Computed values

| formula | symmetry | system | theory | remark | result | lab value |
|---|---|---|---|---|---|---|
| Cd3ZnS3Se | P1 | P1 configuration, 46% heteroatomic pairs | PBEsol | - | volume 24.1 Å³/atom | - |
| LiInO | P4/mmm | +1.5% equibiaxial strain in (110) | LDA | - | calculated band gap 0.00 eV | - |
| In2Al3YN6 | P3m1 | - | r²SCAN | - | formation energy -0.82 eV/atom | - |
| Ni9PtFe2 | P4/mmm | - | MACE-MPA-0 (machine-learned potential) | - | elastic constant C44 128.0 GPa; Poisson's ratio (Hill average) 0.301; longitudinal speed of sound in a polycrystal 5.840 km/s; transverse speed of sound in a polycrystal 3.116 km/s; elastic Debye temperature 458.7 K | - |
| WP | P-6m2 | - | r²SCAN | - | volume 14.5 Å³/atom | WP (Pnma): volume 14.39 Å³/atom (diffraction) |
| CuK2As | Cmcm | - | PBE | - | mean electron effective mass 0.28 m_e | - |
| WLiO2 | R-3m | - | PBE | - | calculated band gap 0.00 eV | - |
| In3GaAs3Bi | Amm2 | - | LDA | - | shear modulus (Hill average) 22.81 GPa; Young's modulus (Hill average) 59.88 GPa; Poisson's ratio (Hill average) 0.313; longitudinal speed of sound in a polycrystal 3.674 km/s; transverse speed of sound in a polycrystal 1.918 km/s; elastic Debye temperature 209.4 K | - |
| PdCo3GeSi3 | R3 | - | r²SCAN | - | calculated band gap 0.00 eV | - |
| RuTiSr2O6 | I4/m | - | PBE | - | formation energy -2.48 eV/atom | - |
| VTiZrN3 | P-3m1 | P-3m1 configuration, 33% heteroatomic pairs | optB88-vdW | doubtful: it includes the strain energy of another functional's geometry | formation energy -1.64 eV/atom | - |
| S | P3221 | +1.5% biaxial strain in the (0001) plane, other dimensions held | PBEsol+D3 | without LO-TO splitting | highest zone-center phonon frequency 489 cm-1 | unstrained S (orthorhombic (rhombic), Fddd): highest zone-centre phonon 473 cm⁻¹ (polycrystal, 300 K, Raman-active Ag internal mode, Raman scattering) |
| Mo2S3Se | P3m1 | -1.5% axial strain in the [1-100] direction | rSCAN | - | calculated band gap 0.81 eV | Mo2S3Se (alloy, P63/mmc): optical gap 1.79 eV (1 layer, photoluminescence) |
| Ba2VSbO6 | P4/mmm | - | LDA | - | density of states within about 0.2 eV of the Fermi level 0.291 states/eV per atom; spin polarisation near the Fermi level 67.03 %; largest spin moment on one atom 1.157 μB | - |
| 2H-WSe2 | - | +1% biaxial strain in (0001), no Poisson relaxation | PBE | - | calculated band gap 0.87 eV | unstrained WSe2 (P63/mmc): band gap 1.23 eV |
| Zn3Ni9O16 | C2 | - | PBE+U | - | largest spin moment on one atom 1.790 μB | - |
| NbTaAs2P2 | Cm | +3% axial strain in the [001] direction | PBEsol | - | calculated band gap 0.00 eV | - |
| AgAu2N | P4/mmm | - | MS2 | doubtful: it includes the strain energy of another functional's geometry | formation energy 0.85 eV/atom | - |
| AgTe | F-43m | - | PET-OMat-S (machine-learned potential) | - | energy relative to the Pnma structure 107.2 meV/atom | - |
| Ga3InTe4 | P3m1 | -1% axial strain in the [1-100] direction | PBE+D3(BJ) | - | mean transverse strain 0.258 % | - |
| AlB2-type HoB2 | - | +1% equibiaxial strain in (0001) | MACE-MPA-0 (machine-learned potential) | - | energy relative to the unstrained cell 2.970 meV/atom; mean in-plane stress, positive in tension 3.975 GPa | - |
| GaInSb2 | C222 | sheared by +4.5% between the [010] and [100] axes | SevenNet-0 (machine-learned potential) | - | energy relative to the unstrained cell 0.129 meV/atom; shear stress 0.043 GPa | - |
| Ni2Pd5Co3 | P3m1 | - | EAM (force field) | - | lowest optical phonon at the zone centre (negative if imaginary) 30.91 cm⁻¹ | - |
| Na2SiO3 | Cmc21 | -1.2% equibiaxial strain in (010) | PBEsol+D3 | - | mean electron effective mass 0.47 m_e | - |